DFT results

crystal & symmetry & method & K$_0$ [GPa] & lab value \\
\hline
ordered MgSe$_{0.5}$S$_{0.5}$ & No. 115 & r²SCAN+rVV10 & 56 & - \\
Ga1 O6 Sc3 & No. 148 & DFT (r2SCAN) & 190 & - \\
K4 Nb15 O24 & No. 12 & DFT (r2SCAN) & 170 & - \\
Bi1 La3 Se2 & No. 164 & DFT (r2SCAN) & 64 & - \\
BaAs2O6 & P-31m & DFT (r2SCAN) & 120 & - \\
ScRhTe & F-43m & DFT (r2SCAN) & 121 & - \\
Ag1 In1 Te4 Zn2 & No. 82 & r²SCAN+rVV10 & 49 & - \\
Cd1 Te3 Zn2 & No. 44 & DFT (r2SCAN) & 47 & - \\
LiRuIn2 & Fm-3m & DFT-PBEsol & 110 & - \\
S2 Sc2 Se1 & No. 70 & DFT (r2SCAN) & 59 & - \\
C2 Hf1 Zr2 & No. 70 & DFT (r2SCAN) & 168 & - \\
C2 Cr1 Li1 O6 & No. 148 & r²SCAN+U & 84 & - \\
B2 Fe1 & No. 62 & DFT (r2SCAN) & 327 & - \\
Al6 Fe1 & No. 63 & DFT (r2SCAN) & 119 & - \\
Bi1 Nb5 & No. 131 & DFT (r2SCAN) & 166 & - \\
Mn4 Rh1 S8 & No. 12 & DFT (r2SCAN) & 59 & - \\
famatinite-type In$_{0.25}$Ga$_{0.75}$P & - & DFT (r2SCAN) & 82 & - \\
Mg1 O5 Ti2 & No. 15 & r²SCAN+U & 177 & Mg1 O5 Ti2 (Cmcm): bulk modulus = 167 GPa (single crystal, high-pressure single-crystal X-ray diffraction to 8 GPa) \\
C14 Ti$_2$Ni$_3$Si & - & DFT (r2SCAN) & 198 & - \\
Ca1 Cu2 O4 Ra1 & No. 123 & r²SCAN+U & 120 & - \\
Ge1 Sb1 Te3 & No. 148 & r²SCAN+rVV10 & 25 & - \\
Ba5Sb3O & I4/mcm & r²SCAN+rVV10 & 31 & - \\
Se4 Si1 Zn2 & No. 121 & DFT (r2SCAN) & 43 & - \\
defect chalcopyrite HgAl$_2$Te$_4$ & - & r²SCAN+rVV10 & 34 & - \\
Mn2 O8 V3 & No. 29 & r²SCAN+U & 139 & - \\
ordered TiGe$_{1.5}$Si$_{0.5}$ & No. 51 & DFT (r2SCAN) & 120 & - \\
O'3-NaNiO$_2$ & - & DFT (r2SCAN) & 131 & bulk modulus = 119.6 GPa (monoclinic Jahn-Teller distorted layered, 290 K, high-pressure neutron powder diffraction) \\
CaPtSi3 & I4mm & DFT-PBEsol & 113 & - \\
O7 Ru1 Y3 & No. 20 & DFT (r2SCAN) & 147 & - \\
As2 Cd1 Sr2 & No. 36 & DFT (r2SCAN) & 43 & - \\
In2 Sb1 Se1 & No. 123 & DFT (r2SCAN) & 58 & - \\
α-Y2Si2O7 & P-1 & DFT (r2SCAN) & 101 & Y2Si2O7 (γ, P21/c): bulk modulus = 112 GPa (ceramic) \\